First-principles data

Task: estimate the DFT (PBEsol) result for the Y-Ru-Ni compound Y3Ru2Ni (P4/mmm).
Answer: density of states within about 0.2 eV of the Fermi level 0.374 states/eV per atom, shear modulus (Hill average) 48.57 GPa, Young's modulus (Hill average) 127.5 GPa, elastic constant C11 205.2 GPa, elastic constant C12 65.83 GPa and elastic constant C13 71.40 GPa

Q: What does PET-OMat-S (machine-learned potential) give for the Ca-La-Y-Zn compound CaLaYZn (I4/mmm)?
A: The formation energy is -0.11 eV per atom.

Task: estimate the SCAN+rVV10 result for ZrTi2Pt3Si3 (zirconium titanium platinum silicide) (P3m1).
Answer: formation energy -1.23 eV per atom

Q: What does EAM (force field) give for the Pt-Pd compound Pt3Pd (I4/mmm) (-1.5% biaxial strain in the (001) plane) (remark: without LO-TO splitting)?
A: The highest zone-center phonon is 185 cm⁻¹.

Task: estimate the DFT (r2SCAN) result for NbRuIrCo (Pmmm).
Answer: lowest optical phonon at the zone centre (negative if imaginary) 143.0 cm⁻¹

Q: What does v2-sregTM give for the Rh-Pd-Al compound Rh2PdAl (P4/mmm) (on the lattice of Rh2CuAl)?
A: The density of states within about 0.2 eV of the Fermi level is 0.860 states/eV per atom and the mean Fermi velocity is 3.176 10⁵ m/s.

Q: What does DFT (PBEsol) give for Au4CaSrY2Zn4 (C2/m) (-2.4% biaxial strain in the (001) plane)?
A: The volume is 21.1 Å³ per atom.

Task: estimate the r²SCAN+D4 result for K3RbAg2Sb2 (potassium rubidium silver antimonide) (Pm).
Answer: electron effective mass 0.39 electron masses

Task: estimate the rVV10 result for Br2Cl4Li2Re (P-1) (remark: not the ground state; doubtful).
Answer: hole mass (harmonic mean over directions) 1.741 m_e

In experiments on Bi (R-3m), the volume is 35.39 Å³/atom (diffraction).
Task: estimate the optB86b-vdW result for rhombohedral Bi (R-3m).
Answer: volume 35.6 Å³ per atom

Q: What does revM06 give for Ruddlesden–Popper O10Sr4Ti3?
A: The calculated smallest direct gap is 5.720 eV.

Task: estimate the GFN1-xTB (tight binding) result for Ni3PtSi8 (Pm-3m).
Answer: volume 15.7 Å³ per atom

Q: What does DFT (PBEsol) give for YBi2O4Br (P4/mmm) (remark: without LO-TO splitting)?
A: The highest zone-center phonon is 529 cm⁻¹.

Task: estimate the PET-OMAD-S (machine-learned potential) result for Ba2LaNbO6 (I4/m) (-1.6% uniaxial strain along [100]).
Answer: energy relative to the unstrained cell 1.110 meV/atom and uniaxial stress, positive in tension -1.416 GPa

Task: estimate the DFT (PBEsol) result for Y2LuAlO6 (yttrium lutetium aluminum oxide) (R-3).
Answer: bulk modulus 144 GPa

Task: estimate the hybrid DFT (HSE06) result for AgCuIn2S4 (I-4) (at 4 GPa) (remark: without LO-TO splitting).
Answer: highest zone-center phonon 347 cm⁻¹

Task: estimate the r²SCAN+rVV10 result for the Ba-Sr-Ag compound BaSrAg (I4mm).
Answer: volume 39.5 Å³ per atom

Task: estimate the DFT (r2SCAN) result for B2CaHfO6 (R-3c) (-1.2% biaxial strain in the (0001) plane).
Answer: volume 11.2 Å³ per atom

Task: estimate the DFT (r2SCAN) result for Ca2N2S (C2/c) (+1.6% uniaxial strain along [010]).
Answer: longest distance from Ca to its first shell of neighbours 2.940 Å and mean transverse strain -0.353 %

Q: What does RPA@r²SCAN give for Hf2Ti4CN3 (C2)?
A: The formation energy is -1.36 eV per atom.

Task: estimate the HSEsol+SOC result for the Ba-Ag-Zn-Ga compound BaAgZn2Ga (Imm2) (at 3 GPa).
Answer: density of states within about 0.2 eV of the Fermi level 0.345 states/eV per atom

Q: What does DFT (r2SCAN) give for Be2CdS2Se (C222) (remark: without LO-TO splitting)?
A: The highest zone-center phonon is 585 cm⁻¹.

Task: estimate the RS-DDH result for Bi2O2S (Pnnm).
Answer: calculated smallest direct gap 1.980 eV

Q: What does HSE03+SOC give for As2Nb3P2Ta (Cm) (-1.2% biaxial strain in the (001) plane)?
A: The calculated band gap is 0.00 eV.

Q: What does LDA (VWN) give for AlInSbBi (Pmm2)?
A: The calculated band gap is 0.00 eV.

Q: What does r²SCAN+rVV10 give for ZrVSe3Te (P3m1)?
A: The density is 5.684 g/cm³, the mean distance to the nearest neighbour is 2.633 Å, the lattice constant a is 3.692 Å, the lattice constant c is 12.54 Å and the mean distance from the V site to its 6 nearest neighbours is 2.638 Å.

Task: estimate the HISS+SOC result for the Sc-Ir-Ag compound Sc2IrAg (P4/mmm).
Answer: volume 17.9 Å³ per atom

Q: What does MS0 give for BeAg2SnS4 (beryllium silver tin sulfide) (I-42m)?
A: The volume is 21.1 Å³ per atom.

Task: estimate the hybrid DFT (HSE06) result for Hg7MgSSe7 (P3m1) (on the lattice of MgCd7SSe7).
Answer: calculated band gap 0.16 eV

Task: estimate the PET-OMat-S (machine-learned potential) result for Zr8Ni3Ge (zirconium nickel germanide) (P422).
Answer: shear modulus (Hill average) 26.64 GPa, Young's modulus (Hill average) 74.08 GPa, elastic constant C11 153.5 GPa, elastic constant C12 101.8 GPa, elastic constant C13 91.32 GPa and elastic constant C33 140.6 GPa

Q: What does DFT (PBEsol) give for Ta2TiN3 (tantalum titanium nitride) (P-62c)?
A: The phonon-limited resistivity at 300 K is 21.5 μΩ cm.

Task: estimate the rVV10 result for NbZrCN (R3m).
Answer: formation energy -1.12 eV per atom